MACE-MPA-0+D3(BJ) (machine-learned potential) run on LiAgIn2S4 in I-4, No. 82 finished: volume = 23.3 Å³/atom
MACE-MPA-0+D3(BJ) (machine-learned potential) run on orthorhombic Sb2Se3 in Pnma, No. 62, +1% strain applied along the [001] axis finished: volume = 27.5 Å³/atom; vs lab value: unstrained Sb2Se3 (Pnma): volume = 27.09 Å³/atom (diffraction)
r2SCAN meta-GGA run on WAlO4 in P21/c finished: density = 7.498 g/cm³, mean distance to the nearest neighbour = 1.912 Å, lattice constant a = 5.388 Å, lattice constant b = 4.531 Å, lattice constant c = 5.478 Å, β of the conventional cell = 114.5 °; vs lab value: WAlO4 (C2/m): density = 7.69 g/cm³ (single crystal)
MACE-MPA-0+D3(BJ) (machine-learned potential) run on InTaO4 in F-43m, No. 216 finished: volume = 29.8 Å³/atom; vs lab value: InTaO4 (P2/c): volume = 11.98 Å³/atom (diffraction)
r2SCAN+D3(BJ)-ATM run on CsRbK2Au2Bi2 in Pm (remark: doubtful) finished: hole mass (harmonic mean over directions) = 1.649 m_e
HSE06 hybrid DFT run on Ru4Zn2SnGe in P4/mmm, No. 123 finished: density of states within about 0.2 eV of the Fermi level = 0.685 states/eV per atom
r2SCAN meta-GGA run on MgCdSn2P2As2 in P1, No. 1, +3% [100] uniaxial strain, lateral dimensions fixed (remark: without LO-TO splitting) finished: highest zone-center phonon frequency = 335 cm-1
r2SCAN meta-GGA run on ZrTiW4 in F-43m finished: phonon-limited resistivity at 300 K = 11.7 μΩ cm
HSE06 hybrid DFT run on ordered Sn0.25Si0.25Ge0.5 in P-4m2, No. 115 finished: calculated band gap = 0.62 eV
HSEsol+SOC run on LaLi4Ag2 in I4/mmm, No. 139, cell parameters taken from LaPd4Ag2 finished: calculated band gap = 0.00 eV
HSE06+D3(BJ) run on NbGeSe in P4/nmm, No. 129 (remark: doubtful: the cells may differ in a second way, such as a distortion that only some of them made, so their differences needn't come from the stated change) finished: density of states within about 0.4 eV of the Fermi level = 0.351 states/eV per atom, highest zone-centre vibration of the computed cell = 327.7 cm⁻¹
GFN1-xTB (tight binding) run on GeSi2 in P-3m1, -3% biaxial strain in the (0001) plane finished: volume = 21.9 Å³/atom
r2SCAN+SOC run on Ta2TiW5 in Pmm2, No. 25 finished: volume = 16.7 Å³/atom
MACE-MPA-0 (machine-learned potential) run on Lu2Pb2O7 in Fd-3m finished: formation energy = -2.27 eV/atom
PET-MAD-S 1.6 (machine-learned potential) run on BaSrTe2 in R3m finished: bulk modulus = 32 GPa
r2SCAN meta-GGA run on delafossite CuInO2 in R-3m, -0.5% uniaxial strain along [0001] (remark: without LO-TO splitting) finished: highest zone-center phonon frequency = 675 cm-1; vs lab value: unstrained CuInO2 (3-layer polytype, R-3m): highest zone-centre phonon = 678 cm⁻¹ (powder, Raman)
HSE06 hybrid DFT run on BaAuZn2Sn in I4mm, No. 107 finished: formation energy = -0.47 eV/atom
r2SCAN+SOC run on SrPdGa in P-6m2, No. 187 finished: formation energy = -0.68 eV/atom
rigid-ion Morse (force field) run on alpha-SrSiO3, under biaxial strain of -0.8% in the (100) plane finished: volume = 15.3 Å³/atom; vs lab value: unstrained SrSiO3 (C2/c): volume = 14.92 Å³/atom (293 K, diffraction)
vdW-DF2 run on In2GaSe3 in C2/m, No. 12 finished: calculated band gap = 0.23 eV
DFT (PBEsol) run on Au2GeS3 in Cc, No. 9 (remark: without LO-TO splitting) finished: highest zone-center phonon frequency = 392 cm-1
DFT (PBEsol) run on ordered ZnSe0.25Te0.75 in Pmm2, No. 25 finished: bulk modulus = 53 GPa
HSE06 hybrid DFT run on MgCd2O3 in P-3m1, No. 164, under biaxial strain of -1.5% in the (0001) plane finished: calculated smallest direct gap = 2.091 eV
r2SCAN meta-GGA run on rock-salt PbTe, +2.25% strain applied along the [110] axis finished: lowest optical phonon at the zone centre (negative if imaginary) = -27.86 cm⁻¹